DFT results

At the HSE06 level, In₂AlAs₂Sb(112̄0) [P3m1, #156] (4.3 Å thin film) shows a conduction band minimum below the vacuum level of 3.4 eV.
As measured, the (100) surface of Ga2O3 (C2/m) has an electron affinity of 4 eV (single crystal, (100) face, photoemission spectroscopy). At the HSE06@PBE level, β-Ga₂O₃(100) [C2/m, #12] (17.9 Å thin film) shows a conduction band minimum below the vacuum level of 4.4 eV.
At the r²SCAN+D3(BJ) level, the (100) surface of HfZrO4 [Pmmn] (5.4 Å film) shows a conduction band minimum below the vacuum level of 1.9 eV.
At the PBE level, the (0001) surface of alpha-quartz GeO2 [P3221] (9.6 Å film) shows a conduction band minimum below the vacuum level of 4.9 eV.
At the PBEsol level, the (010) surface of Al3GaP4 [Cm] (3.9 Å film) shows a conduction band minimum below the vacuum level of 3.9 eV.
In the lab, CdSe (wurtzite, P63mc) shows an electron affinity of 4.95 eV (300 K). At the PBEsol level, the (110) surface of zinc-blende CdSe [F-43m] (12.9 Å film) shows a conduction band minimum below the vacuum level of 4.6 eV.
At the LDA level, the (11-20) surface of Al5P4As [R3m] (5.9 Å film) shows a conduction band minimum below the vacuum level of 5.5 eV.
According to HSEsol, the (0001) facet of ilmenite (TiFeO₃) (9.2 Å thin film) (remark: doubtful: this k-mesh is coarse for a metal) has a conduction band minimum below the vacuum level of 3.0 eV.
At the LAK level, Al₄GeO₈(001) [C2/m, #12] (7.6 Å thin film) shows a conduction band minimum below the vacuum level of 4.2 eV.
At the rev-vdW-DF2 level, a sheet of GeSb2Se2Te2 [R3m] (1 layer) (remark: doubtful) shows a conduction band minimum below the vacuum level of 5.4 eV.
In the lab, Ta2O5 (phase not stated) shows an electron affinity of 3.3 eV. At the PBE level, Ta₂O₅(010) [Cmmm, #65] (19.7 Å thin film) shows a conduction band minimum below the vacuum level of 4.7 eV.
At the PBEsol level, GaAlNP(112̄0) [P3m1, #156] (3.5 Å thin film) shows a conduction band minimum below the vacuum level of 3.2 eV.
According to HSE06@PBE, hexagonal Li₃P(112̄0) (6.3 Å thin film) has a conduction band minimum below the vacuum level of 2.9 eV.
According to PBEsol, a (100) slab of Al₂O₃ (≈12 Å thick, Al → Ga substitution at the outermost Al sites) has a conduction band minimum below the vacuum level of 3.5 eV.
At the PBE+D3 level, a (110) slab of CdGeAs₂ (thickness ≈ 8 Å, indices referred to the ordered cell, Bi substituted for the outermost As) shows a conduction band minimum below the vacuum level of 3.9 eV.
Experimentally, MoS2 (P63/mmc) has an electron affinity of 4 eV. According to HSE06, a 2D sheet of 3R-MoS₂ [R3m, #160] (3-layer stack) (remark: doubtful) has a conduction band minimum below the vacuum level of 4.0 eV.